DFT results

We ran DFT-PBE on Cu2GeSe4 (space group I-42m) (remark: doubtful: it includes the strain energy of another functional's geometry) and found that its ΔEf is -0.07 eV/atom.

We ran DFT-PBEsol on wurtzite Si0.5Ge0.5 (11-20) (7.8 Å film, hydrogen-capped) and found that its EA is 3.15 eV.

When monoclinic CoNiGeSi (001) (space group P21/m, No. 11) (17.5 Å film) is calculated with DFT-r2SCAN, the N(E) within ~0.2 eV of EF is 0.400 states/eV per atom.

When the (001) surface of C54 TiSi2 (space group Fddd) (8.6 Å film) is calculated with SevenNet-0 (machine-learned potential), the surface energy σ is 1.22 J/m^2.

When monoclinic K4Na4AsPCl2 (space group Pm, No. 6) is calculated with PET-OMat-S (machine-learned potential), the cell volume per atom is 31.0 A^3/atom.

We ran PBE+D4 on As on the Te site in hexagonal InTe (space group P63/mmc, No. 194) (6.25% As) (remark: doubtful: the moment doesn't fit the electron count, so bands are partly filled on this k-mesh) and found that its total magnetization of the cell is 0.546 Bohr magnetons and its largest local spin magnetic moment μ_spin is 0.071 Bohr magnetons.

We ran DFT-PBE on Ge on the B site in a sheet of BN (1 in 16) (remark: doubtful) and found that its valence band maximum below the vacuum level is 5.09 eV.

We ran DFT (LDA) on monoclinic ordered Sc0.5In0.5N (010) (space group C2/m, No. 12) (6.4 Å film) and found that its surface energy σ is 2.29 J/m^2.

When monoclinic ZrO2 (001) (space group P21/c, No. 14) (5.2 Å film) is calculated with DFT-PBEsol, the valence band maximum below the vacuum level is 7.13 eV.

When CaF2-type NiSi2 (110) (7.7 Å film) is calculated with MACE-MPA-0 (machine-learned potential), the surface energy σ is 1.16 J/m^2.

When a neutral O vacancy (site 3 of 6) in K3NdP2O8 (space group P21/m) (28-atom cell) is calculated with DFT-PBEsol, the average outward displacement of the defect's nearest neighbors is -0.189 angstrom and the largest atomic shift in the host crystal is 0.189 angstrom.

When BaNi2AsP (space group I4mm) is calculated with DFT-PBEsol, the cell volume per atom is 18.7 A^3/atom.

We ran PET-MAD-S 1.6 (machine-learned potential) on orthorhombic ordered Sc0.5Ga0.5N (010) (space group Pmc21, No. 26) (11.8 Å film) and found that its surface energy σ is 1.85 J/m^2.

We ran DFT (LDA) on the (100) surface of ZrCoNiSi2 (space group I-4m2) (7.4 Å film) and found that its total magnetic moment per atom is 0.00 μB/atom.

We ran DFT-PBEsol on trigonal GeSi5 (space group P3m1, No. 156) and found that its calculated band-gap energy is 0.43 eV.

We ran DFT-r2SCAN on a neutral S-on-Te antisite in a sheet of HfZrS3Te (36-atom cell) and found that its vertical distance between the top and bottom atoms is 3.355 angstrom, its average outward displacement of the defect's nearest neighbors is -0.027 angstrom and its largest atomic shift in the host crystal is 0.072 angstrom.

When monoclinic Ni2Cu5 (100) (space group C2/m, No. 12) (4.1 Å film) is calculated with PET-OMat-S (machine-learned potential), the surface energy σ is 1.87 J/m^2.

When monoclinic WMoGeSi3 (space group Cm, No. 8) is calculated with RPBE, the N(E) within ~0.4 eV of EF is 0.160 states/eV per atom.

When cubic Mg2Ge is calculated with DFT-PBE, the cell volume per atom is 22.1 A^3/atom.

When a sheet of Hf2Sn2Se3S5 (space group Cm) (2 layers) is calculated with PBE+D3(BJ), the mean nearest-neighbour distance is 2.584 angstrom, the vertical distance between the top and bottom atoms is 9.191 angstrom and the mean layer spacing is 5.934 angstrom.

We ran DFT-PBEsol on a neutral Se vacancy (site 2 of 3) in monoclinic ordered MgS0.5Se0.5 (space group Cm, No. 8) (36-atom cell) and found that its calculated maximum bandgap in the neighbourhood of the Fermi energy is 1.873 eV and its calculated HOMO-LUMO gap is 1.873 eV.

When wurtzite HgSe is calculated with DFT-HSE06, the calculated band-gap energy is 0.00 eV. In experiments on HgSe (F-43m), the band gap is 0.0 eV (zero-gap material).

When a 2D slab of α-GeSe (space group Pnma, No. 62) (1 layer) is calculated with DFT-PBEsol, the valence band maximum below the vacuum level is 4.63 eV. As measured, GeSe (orthorhombic (GeS-type, Pnma)) has an ionisation energy of 5.47 eV (photoemission).

When rhombohedral ordered Sc0.75Al0.25N (11-20) (space group R-3m, No. 166) (6.2 Å film) is calculated with PET-OMat-S (machine-learned potential), the surface energy σ is 2.31 J/m^2.